First-principles data

Q: What does GFN1-xTB (tight binding) give for As₂In₅P₂Sb (Imm2, #44)?
A: The cell volume per atom is 28.6 Å3/atom.

Task: estimate the HSE06 result for alpha-AgGaO2 (R-3m) (at 5 GPa).
Answer: cell volume per atom 11.7 Å3/atom
In experiments on AgGaO2 (Pna21) at ambient pressure, the volume is 13.59 Å³/atom (293 K, diffraction).

Task: estimate the PBEsol result for Ru₇Ti (Fmm2, #42).
Answer: cell volume per atom 13.5 Å3/atom

Q: What does r2SCAN give for AuHf₂Rh (P4/mmm, #123)?
A: The cell volume per atom is 18.3 Å3/atom.

Q: What does PBEsol give for B₈NbV (C2/m, #12) (remark: doubtful: it relaxed to a cell whose proportions differ from the given one's by over 8%)?
A: The cell volume per atom is 8.4 Å3/atom.

Q: What does HSE06+D3 give for BrS (Aea2, #41) (at 4 gigapascals)?
A: The cell volume per atom is 24.1 Å3/atom.
When BrS (Aea2) at ambient pressure is measured, the volume is 30.02 Å³/atom (diffraction).

Q: What does PET-OMAD-S+D3(BJ) (machine-learned potential) give for Cd₄MgSe₅ (I-4, #82)?
A: The cell volume per atom is 26.8 Å3/atom.

Q: What does rVV10 give for CH₂P₄ (P1, #1)?
A: The cell volume per atom is 19.0 Å3/atom.

Q: What does PET-OMat-S (machine-learned potential) give for Rb3GaH6 (Fm-3m)?
A: The cell volume per atom is 17.9 Å3/atom.

Q: What does HSE06 give for Si₂Ti₂V (P4/mbm, #127) (-0.5% [110] uniaxial strain)?
A: The cell volume per atom is 14.2 Å3/atom.

Task: estimate the PET-MAD-S 1.6 (machine-learned potential) result for IrMgRuTi (F-43m, #216) (-1% equibiaxial strain in (111)).
Answer: cell volume per atom 14.3 Å3/atom

Task: estimate the PET-MAD-S 1.6 (machine-learned potential) result for chalcopyrite copper aluminum disulfide (I-42d, #122) (+1% [001] uniaxial strain).
Answer: cell volume per atom 18.4 Å3/atom
As measured, unstrained CuAlS2 (I-42d) has a volume of 18.38 Å³/atom (diffraction).

Task: estimate the PBEsol result for BrFTl₂ (R-3m, #166).
Answer: cell volume per atom 26.9 Å3/atom

Task: estimate the PET-OMAD-S (machine-learned potential) result for BCu₂InSe₂Te₂ (P1, #1).
Answer: cell volume per atom 22.6 Å3/atom

Task: estimate the PET-MAD-S 1.6 (machine-learned potential) result for Li₂CN₂ (lithium cyanamide) (R-3m, #166).
Answer: cell volume per atom 10.6 Å3/atom
As measured, Li2CN2 (I4/mmm) has a volume of 11.78 Å³/atom (diffraction).

Q: What does r²SCAN+SOC give for Au₂Ba (P6/mmm, #191)?
A: The cell volume per atom is 28.2 Å3/atom.
In the lab, it shows a volume of 27.44 Å³/atom (diffraction).

Task: estimate the r²SCAN+D3(BJ) result for BaCa (Cmmm).
Answer: cell volume per atom 51.5 Å3/atom

Q: What does PBEsol give for CsKO₃Pb₂ (C2, #5)?
A: The cell volume per atom is 24.1 Å3/atom.

Task: estimate the HSE06 result for Pb3CdSnS5 (R3m).
Answer: cell volume per atom 24.8 Å3/atom

Q: What does r2SCAN give for Hf2TaNbN4 (P3m1)?
A: The cell volume per atom is 11.1 Å3/atom.

Q: What does r²SCAN+rVV10 give for SrAl2O4 (Pnma) (at 5 GPa)?
A: The cell volume per atom is 9.8 Å3/atom.
In experiments on SrAl2O4 (P21) at ambient pressure, the volume is 13.71 Å³/atom (diffraction).

Q: What does r2SCAN give for Cu₂MgSr (P6₃/mmc, #194)?
A: The cell volume per atom is 23.0 Å3/atom.

Q: What does r2SCAN give for Hf2ZrN (C2)?
A: The cell volume per atom is 17.7 Å3/atom.

Q: What does EAM (force field) give for Ru (ruthenium) (+3% [11-20] uniaxial strain)?
A: The cell volume per atom is 14.1 Å3/atom.
In experiments on unstrained Ru (P63/mmc), the volume is 13.55 Å³/atom (diffraction).